Simulation summary

r2SCAN meta-GGA gives CoIn3 in P4_2/mnm, tetragonal ((100)-plane biaxial strain: +1.6%) an atomic volume of 21.0 A^3/atom. In experiments on unstrained CoIn3 (P42/mnm), the volume is 20.70 Å³/atom (diffraction).
r²SCAN+SOC predicts that MoSi4Ta2Ti in Pmm2, orthorhombic (uniaxial [010] strain of +1%) has an atomic volume of 15.3 A^3/atom.